Calculated properties

PuIn2 (space group Cmmm) / PET-OMat-S (machine-learned potential) (remark: not the ground state) / formation energy: -0.3 eV/atom
Cs2SnCl2At2 (space group I4/mmm) / r2SCAN / formation energy: -1.6 eV/atom
Y2CoMnO6 (space group R-3) / vdW-DF-cx (remark: doubtful: it includes the strain energy of another functional's geometry) / formation energy: -2.7 eV/atom
ScPt5As (space group P4/mmm) / MACE-MPA-0 (machine-learned potential) / formation energy: -0.8 eV/atom
AlGaNAs (space group Pmm2), Pmm2 order with 22% unlike pairs / MS0 / formation energy: -0.4 eV/atom
rutile-type PdF2 (space group P42/mnm), started as rutile / PBEsol / formation energy: -1.0 eV/atom [observed: formation enthalpy -495 kJ/mol, or -1.71 eV per atom (at 298 K, by solution calorimetry)]
NbTe4 (space group P4/mcc) / r2SCAN / formation energy: -0.4 eV/atom
LaLuSe3 (space group Pnma) / PBEsol / formation energy: -1.9 eV/atom